DFT results

rhombohedral SrGeBr6 [R-3m] was studied in r2SCANh, where its calculated direct band gap equals 1.597 eV.
Within r2SCANh, NaCl-type cadmium monosulfide is found to have a calculated direct band gap of 2.955 eV. Measurements on CdS (hexagonal (wurtzite), P63mc) find a band gap of 2.44 eV (powder, UV-Vis diffuse reflectance).
Within r2SCAN meta-GGA, CsRb2ReO4 [I-42m] is found to have a calculated direct band gap of 2.274 eV.
Within HSE06 hybrid DFT, rhombohedral Rb2Au6SnGe [R3m] is found to have a calculated direct band gap of 0.300 eV.
Within DFT (PBEsol), rhombohedral Mg2Zn3S2Te3 [R3m] (-1% [1-100] uniaxial strain) is found to have a calculated direct band gap of 0.577 eV.
K3Ba6Bi2SbO3 [C2/m] was studied in M06-SX, where its calculated direct band gap equals 0.700 eV.
Within DFT (PBEsol), HfSiO4 [Cmmm] (+2.4% biaxial strain in the (010) plane) is found to have a calculated direct band gap of 1.701 eV.
Within vdW-DF-C09, monoclinic SnGeSTe [Pm] (-3% [010] uniaxial strain) is found to have a calculated direct band gap of 0.832 eV.
monoclinic Sr12Si3GeO4 [Pm] was studied in HSE06 hybrid DFT, where its calculated direct band gap equals 0.844 eV.
Within HSE06 hybrid DFT, trigonal NaCuCdS2 [P3m1] (external pressure of 3 GPa) is found to have a calculated direct band gap of 1.393 eV.
Within PBE0-1/3, C4H7BrINTe2 [Cc] (+2% uniaxial strain along [001], other dimensions held) (remark: doubtful: a control may not isolate what it is meant to, or may not be quite as described) is found to have a calculated direct band gap of 4.080 eV.
RuAsS [P21] was studied in GLLB-SC, where its calculated direct band gap equals 1.812 eV.
orthorhombic Ge2H6O2S [Cmcm] (-1.5% [010] uniaxial strain) was studied in evGW0@r2SCAN, where its calculated direct band gap equals 5.676 eV.
monoclinic AgInS2O8 [C2/m] was studied in r2SCAN0, where its calculated direct band gap equals 5.604 eV and its 50th-percentile optical transition energy equals 14.71 eV.
orthorhombic indium(II) sulfide [Pnnm] was studied in TASK, where its calculated direct band gap equals 2.648 eV. When it is measured, the smallest direct gap is 2.44 eV (single crystal, 300 K, optical measurements).
Within DFT (PBEsol), tetragonal Be3Hg2S3Te2 [I-4m2] (remark: doubtful: the gap is so narrow that the bands may be crossed or inverted) is found to have a calculated direct band gap of 0.257 eV.
orthorhombic Ge2SSe [Pmn21] was studied in LDA (VWN), where its calculated direct band gap equals 1.006 eV. Measurements on Ge2SSe (alloy, Pnma) find a smallest direct gap of 1.38 eV (polarised absorption and photoreflectance).
triclinic C6H4F8N2O6 [P-1] (biaxially strained by +1.6% in the (100) plane, cell otherwise fixed) was studied in evGW@r2SCAN, where its calculated direct band gap equals 10.60 eV.
monoclinic trilithium niobate [C2/m] was studied in QSGW, where its calculated direct band gap equals 5.400 eV.
monoclinic CaMgHg2Zn3S7 [Cm] (external pressure of 0.5 GPa) was studied in HSE06 hybrid DFT, where its calculated direct band gap equals 2.418 eV.
trigonal HfZr2S6 [P-31m] was studied in evGW0@r2SCAN, where its calculated direct band gap equals 2.658 eV.
Within revM06, hexagonal SiHBr3 [P63] is found to have a calculated direct band gap of 7.739 eV.
tetragonal Zn2HgS2Te [I-4m2] was studied in DFT (PBEsol), where its calculated direct band gap equals 0.412 eV.
tetragonal mercury difluoride [P42/mnm] was studied in DD-RSH-CAM, where its calculated direct band gap equals 4.697 eV.